First-principles data

[GGA-PBEsol] Ba₂GeSe₄ (Ama2): calculated band gap = 1.68 eV
[r²SCAN] MgC2 (P42/mnm) (remark: without LO-TO splitting): highest Γ-point phonon frequency = 1978 1/cm
[SevenNet-l3i5 (machine-learned potential)] Re₂TaTi (Pmmm) (remark: without LO-TO splitting): highest Γ-point phonon frequency = 241 1/cm
[HISS] Ni₂Pt₃ (C2/m): electronic density of states near the Fermi level (within about 0.2 eV) = 0.290 states/eV per atom, spin polarisation near the Fermi level = -8.91 %, largest local spin magnetic moment μ_spin = 1.436 μ_B
[r²SCAN] Th₂NiMgN₄ (Pmm2), [001], [100] shear strain component = +1.5%: electronic density of states near the Fermi level (within about 0.2 eV) = 0.197 states/eV per atom, strain energy = 0.234 meV atom⁻¹, τ_shear = 0.339 GPa
[r²SCAN] hexagonal BaBr2 (P-62m): formation energy = -2.67 eV/atom; vs experiment: BaBr2 (Pnma): formation enthalpy = -757.3 kJ/mol (298 K)
[MACE-MPA-0 (machine-learned potential)] CrSe (P6₃/mmc) (remark: not the ground state; without LO-TO splitting): highest Γ-point phonon frequency = 182 1/cm
[r²SCAN] Al₃GaP₃Sb (Cm), under uniaxial strain of -2% in the [010] direction: strain energy = 3.571 meV atom⁻¹, σ (uniaxial, tension positive) = -2.568 GPa
[GGA-PBEsol] CdHg3S2Te2 (R3m): formation energy = -0.19 eV/atom
[GGA-PBEsol] Mg4RhPd (P4/mmm) (remark: without LO-TO splitting): highest Γ-point phonon frequency = 324 1/cm
[GGA-PBEsol] Ga₂In₄As₃Sb₃ (P3m1), under uniaxial strain of +0.5% in the [11̄00] direction: atomic volume = 29.6 A^3/atom
[r²SCAN] Ni₂BaP₂ (I4/mmm), P = 4.5 GPa: unit-cell parameter a = 3.848 Å, lattice parameter c = 11.80 Å, calculated density = 6.021 g cm⁻³, mean nearest-neighbour (NN) spacing = 2.429 Å, shortest bond length from Ba to its first coordination sphere = 3.294 Å, longest Ba bond length in the first coordination shell = 4.042 Å; vs experiment: Ni2BaP2 (I4/mmm) at ambient pressure: a = 3.947, c = 11.82 Å
[PET-OMat-S (machine-learned potential)] NiLaO₄ (P1̄), uniaxial [001] strain of +2%, laterally clamped (remark: without LO-TO splitting): highest Γ-point phonon frequency = 819 1/cm
[HSE] Rh₄S₃OCl₄ (P3m1): calculated Eg^dir = 2.353 eV
[r²SCAN] TiWCu (P4/nmm), +3.6% biaxial strain in the (110) plane: unit-cell parameter a = 3.162 Å, lattice parameter c = 9.150 Å, calculated density = 10.74 g cm⁻³, mean nearest-neighbour (NN) spacing = 2.606 Å, shortest bond length from Ti to its first coordination sphere = 2.622 Å, longest Ti bond length in the first coordination shell = 2.841 Å
[MS1] ScMo2Al4 (I4/mmm): formation energy = -0.37 eV/atom